{"compound": "monoclinic GaTaOCl₄", "space_group": "C2, monoclinic", "method": "r²SCAN+rVV10", "length of lattice vector a [Å]": 12.22, "b-axis length [Å]": 3.872, "c lattice constant [Å]": 7.060, "mass density [g/cm^3]": 4.256, "⟨d_NN⟩ [Å]": 2.302, "angle β between the conventional lattice vectors a and c [degrees]": 107.4}
{"compound": "orthorhombic Al₂Ru", "space_group": "Fddd, orthorhombic", "system": "-1% equibiaxial strain in (001)", "method": "r2SCAN", "length of lattice vector a [Å]": 4.659, "b-axis length [Å]": 7.900, "c lattice constant [Å]": 8.826, "mass density [g/cm^3]": 6.340, "⟨d_NN⟩ [Å]": 2.573, "smallest first-neighbour distance of ruthenium [Å]": 2.573, "measured": "Al2Ru (Fddd): a = 4.716, b = 8.011, c = 8.788 Å (powder, X-ray Rietveld refinement, on the paper's own axes); unstrained Al2Ru (Fddd): density = 6.206 g/cm³ (X-ray)"}
{"compound": "monoclinic SnBaS₃", "space_group": "C2/m, monoclinic", "method": "HSE06", "length of lattice vector a [Å]": 11.83, "b-axis length [Å]": 6.946, "c lattice constant [Å]": 6.507, "mass density [g/cm^3]": 4.468, "⟨d_NN⟩ [Å]": 2.630, "angle β between the conventional lattice vectors a and c [degrees]": 101.7, "measured": "SnBaS3 (monoclinic): density = 4.14 g/cm³ (experimental)"}
{"compound": "trigonal SnAg₂Au", "space_group": "P3m1, trigonal", "method": "PBEsol", "length of lattice vector a [Å]": 3.030, "c lattice constant [Å]": 9.470, "mass density [g/cm^3]": 11.72, "⟨d_NN⟩ [Å]": 2.883}
{"compound": "tetragonal ordered AlAs₀.₂Sb₀.₈", "space_group": "I4̄, tetragonal", "system": "at p = 1 GPa", "method": "r2SCAN", "length of lattice vector a [Å]": 9.558, "c lattice constant [Å]": 6.048, "mass density [g/cm^3]": 4.189, "⟨d_NN⟩ [Å]": 2.562, "smallest first-neighbour distance of antimony [Å]": 2.651, "longest Sb bond length in the first coordination shell [Å]": 2.663}
{"compound": "zinc blende ZnO", "method": "r2SCAN", "length of lattice vector a [Å]": 4.553, "mass density [g/cm^3]": 5.728, "⟨d_NN⟩ [Å]": 1.971, "mean bond length at the Zn site for 4-fold coordination [Å]": 1.971, "measured": "a = 4.47 Å (zinc-blende); ZnO (hexagonal, P63mc): density = 5606 kg/m³ (293 K)"}
{"compound": "orthorhombic AlWNb", "space_group": "Imma, orthorhombic", "method": "r2SCAN", "length of lattice vector a [Å]": 5.161, "b-axis length [Å]": 5.175, "c lattice constant [Å]": 7.428, "mass density [g/cm^3]": 10.17, "⟨d_NN⟩ [Å]": 2.733}
{"compound": "rhombohedral ordered Ga₀.₅Al₀.₅N", "space_group": "R3m, rhombohedral", "system": "+3.6% equibiaxial strain in (0001)", "method": "PBEsol", "length of lattice vector a [Å]": 3.253, "c lattice constant [Å]": 30.33, "mass density [g/cm^3]": 4.472, "⟨d_NN⟩ [Å]": 1.928, "smallest first-neighbour distance of gallium [Å]": 1.953, "longest Ga bond length in the first coordination shell [Å]": 1.980}
{"compound": "LiLaOS", "space_group": "P4/nmm", "method": "r2SCAN", "length of lattice vector a [Å]": 4.010, "c lattice constant [Å]": 8.740, "mass density [g/cm^3]": 4.582, "⟨d_NN⟩ [Å]": 2.405}
{"compound": "Ir3Zn", "space_group": "P4/mmm", "method": "r2SCAN", "length of lattice vector a [Å]": 2.732, "c lattice constant [Å]": 7.522, "mass density [g/cm^3]": 18.99, "⟨d_NN⟩ [Å]": 2.691}
{"compound": "trigonal Al₂GaP₂As", "space_group": "P3m1, trigonal", "method": "r2SCAN", "length of lattice vector a [Å]": 3.914, "c lattice constant [Å]": 9.582, "mass density [g/cm^3]": 3.404, "⟨d_NN⟩ [Å]": 2.380, "smallest first-neighbour distance of gallium [Å]": 2.387, "longest Ga bond length in the first coordination shell [Å]": 2.450}
{"compound": "K2Li2SeTe", "space_group": "P4mm", "system": "+1.2% uniaxial strain along [110]", "method": "r2SCAN", "length of lattice vector a [Å]": 4.694, "c lattice constant [Å]": 7.461, "mass density [g/cm^3]": 3.017, "⟨d_NN⟩ [Å]": 2.950, "smallest first-neighbour distance of tellurium [Å]": 2.821, "longest Te bond length in the first coordination shell [Å]": 2.821}